Computed values

Within AK13, Ba₂AgN (R3m) is found to have a calculated bandgap energy of 1.2 eV.
Within DFT-r2SCAN, B3NP2 (Imm2) (+3.6% uniaxial strain along [001]) is found to have an atomic volume of 10 Å³/atom.
Within HSE06+D3(BJ), ZrMoS$_{4}$ (zirconium molybdenum sulfide) (R3m) is found to have a heat of formation of -1.3 eV per atom.
Within HSE06+BSE, HfZrN$_{2}$O (I4mm) is found to have a binding energy of the lowest Q = 0 exciton of 0.337 eV, a first bright exciton energy E$_{X}$ of 2.851 eV and a 589 nm refractive index with excitonic contributions included of 2.515.
MgCu2-type SrPt$_{2}$ was studied in DFT-r2SCAN, where its atomic volume equals 20 Å³/atom.
Within DFT-HSE06, Zr$_{4}$CdAg intermetallic (P4/mmm) (remark: without LO-TO splitting) is found to have a highest Γ-point phonon frequency of 206 cm-1.
Within DFT-r2SCAN, In$_{3}$SbTe$_{2}$ (Immm) is found to have a d$_{max}$ from In to its first coordination shell of 3.141 angstrom.
NbO-type WN (+1% equibiaxial strain in (001)) was studied in DFT-r2SCAN, where its atomic volume equals 12 Å³/atom. Experiment gives unstrained WN (P-6m2) a volume of 10.23 Å³/atom (diffraction).
ScSb (P63/mmc) was studied in DFT-r2SCAN, where its (ρλ)_c equals 74.59 10⁻¹⁶ Ω m².
AlSi$_{2}$HS (P3m1) (constrained to the GaSi$_{2}$HS lattice) was studied in DFT (LDA), where its calculated smallest direct gap equals 1.210 eV.
Within DFT-HSE06, AlBP$_{2}$ (P-4m2) (constrained to the AlBAs$_{2}$ lattice) is found to have a lowest zone-center optical phonon frequency (negative if imaginary) of 135.1 cm-1.
Within PET-MAD-S 1.6 (machine-learned potential), ZrNbGaC (zirconium niobium gallium carbide) (P-6m2) is found to have a heat of formation of -0.7 eV per atom.
Ba2TiSnO6 (Fm-3m) was studied in DFT-PBEsol, where its calculated bandgap energy equals 3.0 eV.
Within DFT-PBEsol, La$_{2}$CaSnO$_{6}$ (lanthanum calcium tin oxide) (R-3) is found to have a Hill-averaged shear modulus G$_{H}$ of 53.79 GPa, a Young's modulus E in the Hill approximation of 137.5 GPa, an elastic stiffness coefficient c$_{11}$ of 216.7 GPa, an elastic stiffness coefficient c$_{12}$ of 95.33 GPa and an elastic stiffness coefficient c$_{13}$ of 45.74 GPa.
Within DFT-PBEsol, Ti$_{3}$MoIr$_{2}$ intermetallic (Cmmm) (remark: without LO-TO splitting) is found to have a highest Γ-point phonon frequency of 296 cm-1.
rock-salt HfN (Fm-3m) (+1.6% uniaxial strain along [111]) was studied in CHGNet 0.3.0 (machine-learned potential), where its atomic volume equals 12 Å³/atom. When unstrained HfN (Fm-3m) is measured, the volume is 11.53 Å³/atom (diffraction).